Computed values

| Compound | Space group | Case | Theory | Remark | Result | measured |
|---|---|---|---|---|---|---|
| spinel Cr2S4Zn | - | - | PBE0 | - | net magnetic moment μ 0.86 μB/atom | saturation moment per atom = 0.8571 μB (single crystal, in a saturating field, 1.5 K, pulsed-field magnetisation) |
| AlInN8Y6 | P-42m | - | r2SCAN | - | CBM effective mass 0.29 m0 | - |
| tetragonal PbTiO3 | P4mm | +1.6% uniaxial strain along [001] | PBE | without LO-TO splitting | maximum zone-center phonon frequency (no LO-TO splitting) 754 1/cm | unstrained PbTiO3 (tetragonal perovskite, P4mm): highest zone-centre phonon = 626.8 cm⁻¹ (ceramic, 300 K, unpolarised Raman) |
| In4PSb3 | Pmm2 | - | PET-MAD-S 1.6 (machine-learned potential) | - | bulk modulus B 47 GPa | - |
| KN2NaPb | P-4m2 | -0.75% [110] uniaxial strain | rev-vdW-DF2 | doubtful | N(E) within ~0.2 eV of EF 0.151 states/eV per atom | - |
| Cu2GaMnSe4 | I-4 | -1% [001] uniaxial strain | PBEsol | - | a 5.546 angstrom; c-axis length 11.08 angstrom; calculated density 5.534 g/cm^3; average distance from each atom to its closest neighbor 2.387 angstrom; shortest Ga–neighbor distance in the first coordination shell 2.427 angstrom; maximum first-shell bond length around gallium 2.427 angstrom | - |
| NiAs-type CrTe | P63/mmc | spins ferromagnetic | r2SCAN | - | formation energy per atom -0.39 eV atom⁻¹ | - |
| InPPt2Y | P4/nmm | - | PBE | - | N(E) within ~0.2 eV of EF 0.645 states/eV per atom | - |
| Y4PSe3 | Pm-3m | on the lattice of Y4PTe3 | SevenNet-l3i5 (machine-learned potential) | - | arithmetic mean of the Voigt and Reuss shear moduli 22.81 GPa; Young's modulus E in the Hill approximation 55.41 GPa; elastic constant C11 88.40 GPa; elastic constant C12 4.36 GPa; elastic constant C44 14.77 GPa | - |
| BaH2Te2Ti | Pmm2 | - | PBEsol | - | mean atomic volume 19.3 Å³/atom | - |
| AsFe2 | P4/nmm | antiferromagnetic order between adjacent (100) planes | PBEsol | - | mean atomic volume 12.2 Å³/atom | AsFe2 (P4/nmm): volume = 13.10 Å³/atom (diffraction) |
| MgFeO2 | R-3m | +2% uniaxial strain along [1-100] | PET-OMat-S (machine-learned potential) | - | total energy per atom referenced to zero strain 1.448 meV atom⁻¹; uniaxial tensile stress (negative in compression) 3.106 GPa | - |
| TaW | Cmme | -1% biaxial strain in the (100) plane | r2SCAN | - | a 3.258 angstrom; cell parameter along the b axis 4.574 angstrom; c-axis length 8.979 angstrom; calculated density 18.11 g/cm^3; average distance from each atom to its closest neighbor 2.735 angstrom; shortest Ta–neighbor distance in the first coordination shell 2.772 angstrom | - |
| MoS2Se2W | - | free-standing 2D crystal, under an in-plane biaxial strain of +1.5% | HSE06@PBE | - | computed minimum direct band gap 2.000 eV | - |
| K3P | P63/mmc | - | PBEsol | - | arithmetic mean of the Voigt and Reuss shear moduli 7.03 GPa; Young's modulus E in the Hill approximation 18.30 GPa; elastic constant C11 26.52 GPa; elastic constant C12 14.73 GPa; elastic constant C13 5.26 GPa | - |
| ClLi | Fm-3m | under 3 GPa pressure | rev-vdW-DF2 | - | reciprocal of the direction-averaged inverse hole effective mass 1.236 m0 | - |
| Si4C | Imma | - | PBEsol | - | mean atomic volume 16.3 Å³/atom | - |
| trigonal Se | P3221 | (0001) plane strained biaxially by -1.6% | PBE+D3(BJ) | - | total energy per atom referenced to zero strain 1.423 meV atom⁻¹; direction-averaged in-plane stress σip (positive for tension) -0.547 GPa | - |
| F4In2Ni | I4/mmm | - | r2SCAN | not the ground state; doubtful | CBM effective mass 0.59 m0 | - |
| MgO2Zn | P4/mmm | - | PBEsol | - | energy difference ΔE with respect to the R-3m ordered configuration -4.249 meV atom⁻¹ | - |
| beta-FeO4S | - | +3% [001] uniaxial strain | PBEsol | - | mean atomic volume 11.8 Å³/atom | unstrained FeO4S (Pnma): volume = 11.81 Å³/atom (293 K, diffraction) |
| As2In5P2Sb | I-4m2 | - | PET-OMAD-S+D3(BJ) (machine-learned potential) | - | formation energy per atom -0.09 eV atom⁻¹ | - |
| L12 Fe3Pt | Pm-3m | - | TPSS | - | net magnetic moment μ 2.08 μB/atom | Fe0.75Pt0.25 (alloy, Fm-3m): saturation moment per atom = 2.27 μB (experiment) |
| monoclinic C5Nb6 | C2/m | - | LAK | - | N(E) within ~0.4 eV of EF 0.352 states/eV per atom | - |
| CaCu2P2 | I4/mmm | - | PBEsol | - | formation energy per atom -0.62 eV atom⁻¹ | - |
| BiCuOSe | P4/nmm | -3% biaxial strain in (110), no Poisson relaxation | LDA | - | reciprocal of the direction-averaged inverse hole effective mass 0.362 m0 | BiCuOSe (P4/nmm): hole mass = 0.8 m_e (polycrystal, 298 K, density-of-states, undoped, single parabolic band analysis with acoustic phonon scattering, Seebeck and carrier concentration) |
| As2Te3Y4 | P-43m | - | r2SCAN | doubtful: the gap is so narrow that the bands may be inverted | reciprocal of the direction-averaged inverse hole effective mass 0.579 m0 | - |
| FePt | R-3m | - | PBE | - | computed band gap Eg 0.00 eV | FePt (P4/mmm): band gap = 0 eV (metallic, no gap) |
| AlBN2 | Pmm2 | - | r2SCAN+D3(BJ) | doubtful | reciprocal of the direction-averaged inverse hole effective mass 1.098 m0 | - |
| cubic diamond (C) | - | - | PET-OMAD-S (machine-learned potential) | without LO-TO splitting | maximum zone-center phonon frequency (no LO-TO splitting) 1272 1/cm | highest zone-centre phonon = 1332 cm⁻¹ (diamond, single crystal, Raman) |
| N2SnZn | P-4m2 | - | PBEsol | doubtful: so small a gap may close between the k-points | computed band gap Eg 0.03 eV | - |
| IrNiSi2 | Pmn21 | - | r2SCAN+rVV10 | - | mean atomic volume 13.2 Å³/atom | - |